compound	space group	system	method	remark	result	measured
YPt$_4$GaAl$_2$	R$\bar{3}$m, No. 166	Al$_{Ga}^{×}$, 32-atom cell	r²SCAN	-	average outward movement of the atoms coordinating the defect site -0.012 Å; max. displacement of host atoms 0.018 Å	-
Nb$_4$VRu	Cmmm, No. 65	-	PET-OMAD-S (machine-learned potential)	-	V/N 16.0 A^3/atom	-
wolframite NiWO$_4$	-	Li$_{Ni}$, 1 in 4	PBEsol	not the ground state	largest atomic spin magnetic moment 1.312 Bohr magnetons	-
Ba$_5$Co$_5$O$_{14}$	P$\bar{3}$m1, No. 164	F$_{O}$ (site 1 of 3), 1 in 14	r²SCAN	doubtful	theoretical occupied-unoccupied gap 0.122 eV	-
Sn4SbAs2	I-42m	-	LDA	-	near-Fermi-level density of states (DOS, window half-width ≈ 0.4 eV) 0.349 states/eV per atom	-
BaSrRhGe	R3m, No. 160	(11$\bar{2}$0) surface plane, 4.3 Å film	mBEEF	doubtful	near-Fermi-level density of states (DOS, window half-width ≈ 0.2 eV) 0.814 states/eV per atom	-
In$_2$Al$_5$P$_4$Sb$_3$	Cm, No. 8	Sn$_{In}$ (next to 4 P), 16.7% Sn	PBEsol	-	theoretical largest spacing between adjacent energy levels near the Fermi level 0.228 eV; theoretical occupied-unoccupied gap 0.000 eV	-
Pd$_5$S$_2$	C2/c, No. 15	(001) surface plane, 10.7 Å film	HSE06	-	theoretical band gap 0.00 eV	-
TaPtCu$_4$	F$\bar{4}$3m, No. 216	Ni$_{Cu}$, 6.25% Ni	HSE06	doubtful: the average over energy may be far from the value at the Fermi level itself, and can even change the other way	near-Fermi-level density of states (DOS, window half-width ≈ 0.4 eV) 0.340 states/eV per atom	-
HfPd$_2$Si$_2$	I4/mmm, No. 139	(100) surface plane, 3.9 Å film	vdW-DF3-opt1	-	vacuum work function 4.64 eV	-
Ge$_2$SSe	Pmc2$_1$, No. 26	-	GLLB-SC	-	theoretical band gap 1.57 eV	Ge2SSe (alloy, Pnma): band gap 1.28 eV (optical absorption)
Hf3NbC2Si2	P3m1	neutral Hf-on-Nb antisite, 32-atom cell, from the pure elements	optB88-vdW	doubtful: it includes the strain energy of another functional's geometry	E$_{form}$ -0.65 eV	-
Ta$_2$WMn	Fm$\bar{3}$m, No. 225	(110) surface plane, 6.6 Å film	PBEsol	-	near-Fermi-level density of states (DOS, window half-width ≈ 0.2 eV) 1.076 states/eV per atom; spin polarisation near the Fermi level -2.09 %; largest atomic spin magnetic moment 2.074 Bohr magnetons	-
Ba$_5$Sr$_3$Ca$_2$Zn$_2$	Imm2, No. 44	-	PET-OMat-S (machine-learned potential)	-	G$_{VRH}$ 7.64 GPa; Young's modulus (Voigt–Reuss–Hill average) 19.02 GPa; ω$_{max}$(Γ) of the simulation cell 119.6 cm^-1; energy of mixing ΔE$_{mix}$ (reference states: Ba$_4$CaZn and Sr$_4$CaZn, both in space group P4/mmm) -0.003 meV/atom; Poisson's ratio ν$_H$ in the Hill approximation 0.244; longitudinal sound velocity v$_l$ (polycrystalline) 2.595 km s⁻¹	-
TeSe$_2$O$_6$	P2$_1$/c, No. 14	-	LDA	doubtful: it includes the strain energy of another functional's geometry	E$_{form}$ -1.02 eV atom⁻¹	-
ZrS$_2$I$_2$	P$\bar{1}$, No. 2	freestanding sheet, 2 layers	rVV10	-	electron affinity χ 4.75 eV	-